orthorhombic CsPbBr$_{3}$ ([001] axis strained uniaxially by +2%) was studied in MACE-MPA-0 (machine-learned potential), where its volume equals 41 Å³ per atom. As measured, unstrained CsPbBr3 (Pnma) has a volume of 39.83 Å³/atom (diffraction).

Ag2AlBSe4 (I-4) was studied in r²SCAN-L, where its volume equals 22 Å³ per atom.

UNi$_{4}$Al (F$\bar{4}$3m) was studied in MACE-MPA-0 (machine-learned potential), where its volume equals 14 Å³ per atom.

Br (Cmce) (at a pressure of 1 GPa) was studied in SevenNet-0+D3(BJ) (machine-learned potential) (remark: doubtful: it relaxed to a cell whose proportions differ from the given one's by over 8%), where its volume equals 29 Å³ per atom. In the lab, Br (Cmce) at ambient pressure shows a volume of 32.25 Å³/atom (80 K, diffraction).

Ba$_{3}$OS$_{2}$ (P$\bar{3}$m1) (P3m1-type order, 33% pairs of dissimilar atoms) was studied in DFT-r2SCAN, where its volume equals 29 Å³ per atom.

Within DFT (LDA), AlN (P63/mmc) is found to have a volume of 15 Å³ per atom. Experiment gives AlN (P63mc) a volume of 10.43 Å³/atom (diffraction).

Ag$_{2}$MgSnSTe$_{3}$ (Cc) was studied in HISS, where its volume equals 31 Å³ per atom.

Within DFT-HSE06, SrHfO$_{3}$ (P6$_{3}$mc) (at a pressure of 15 GPa) is found to have a volume of 14 Å³ per atom.

Within PET-OMAD-S (machine-learned potential), VCoGe (Pnma) is found to have a volume of 12 Å³ per atom.

Ir$_{3}$Pt$_{2}$Ni (C2/m) was studied in DFT (LDA), where its volume equals 14 Å³ per atom.

Ti$_{3}$Cr$_{2}$ (R$\bar{3}$m) was studied in MACE-MPA-0 (machine-learned potential), where its volume equals 15 Å³ per atom.

Within DFT-PBEsol, Cs5AuAs2 (R-3m) is found to have a volume of 38 Å³ per atom.

Within PET-OMAD-S (machine-learned potential), ordered Ta$_{0.25}$Nb$_{0.75}$Ni$_{2}$ (P3m1) (biaxial ε$_{∥}$ = +1%, (10$\bar{1}$0) plane) is found to have a volume of 13 Å³ per atom.

PdSn$_{3}$ (Cmce) (biaxial ε$_{∥}$ = -1%, (001) plane) was studied in DFT-PBEsol, where its volume equals 22 Å³ per atom. Experimentally, unstrained PdSn3 (Cmce) has a volume of 22.60 Å³/atom (diffraction).

WGe$_{2}$ (I4/mmm) was studied in WC, where its volume equals 15 Å³ per atom.

Pb$_{2}$SnZnS$_{4}$ (Pm) was studied in DFT-PBEsol, where its volume equals 27 Å³ per atom.

α2-Ti$_{3}$Al (biaxial ε$_{∥}$ = +1%, (11$\bar{2}$0) plane) was studied in N12, where its volume equals 16 Å³ per atom. In experiments on unstrained Ti3Al (P63/mmc), the volume is 16.72 Å³/atom (300 K, diffraction).

Within PET-OMAD-S+D3(BJ) (machine-learned potential), InAlSe$_{3}$ (Cmc2$_{1}$) (biaxial ε$_{∥}$ = +1.5%, (010) plane) is found to have a volume of 24 Å³ per atom.

Pd$_{3}$TaTeSe$_{7}$ (Pm) was studied in r²SCAN+D3(BJ), where its volume equals 22 Å³ per atom.

Within GAM, Pd$_{2}$NiSn (P4/mmm) is found to have a volume of 16 Å³ per atom.

PtZn$_{7}$ (Fm$\bar{3}$m) was studied in WC, where its volume equals 14 Å³ per atom.

Within DFT-PBEsol, skutterudite EuRu$_{4}$Sb$_{12}$ is found to have a volume of 23 Å³ per atom.

Ir$_{2}$ZnAl (P4$_{2}$/mmc) was studied in MACE-MPA-0 (machine-learned potential), where its volume equals 14 Å³ per atom.

SrCuSi$_{2}$ (Cmcm) was studied in DFT-PBEsol, where its volume equals 19 Å³ per atom.

In$_{2}$Ga$_{5}$PSb$_{6}$ (R3m) (at a pressure of 1.5 GPa) was studied in PET-OMAD-S (machine-learned potential), where its volume equals 28 Å³ per atom.

Within DFT-PBEsol, Ni$_{3}$PtAg$_{5}$ (Imm2) (opposite spins on successive (100) layers) (remark: doubtful: a label or description may not fit the structure that was computed) is found to have a volume of 14 Å³ per atom.

Within DFT (LDA), WRuCoAl (Pmmm) is found to have a volume of 13 Å³ per atom.

GdSn$_{3}$ (P4/mmm) was studied in DFT-r2SCAN, where its volume equals 26 Å³ per atom. Experiment gives GdSn3 (Pm-3m) a volume of 25.46 Å³/atom (diffraction).

NbNi$_{2}$Fe (P4/mmm) was studied in rVV10, where its volume equals 13 Å³ per atom.

Within DFT (LDA), rock-salt CdS (Fm-3m) (+2.4% biaxial strain in the (111) plane) is found to have a volume of 20 Å³ per atom. As measured, unstrained CdS (F-43m) has a volume of 24.81 Å³/atom (diffraction).

Within DFT-HSE06, rock-salt YN (Fm$\bar{3}$m) is found to have a volume of 15 Å³ per atom. In experiments on YN (Fm-3m), the volume is 14.65 Å³/atom (diffraction).

Pb$_{7}$S$_{6}$Te (R$\bar{3}$m) was studied in DFT-PBEsol, where its volume equals 27 Å³ per atom.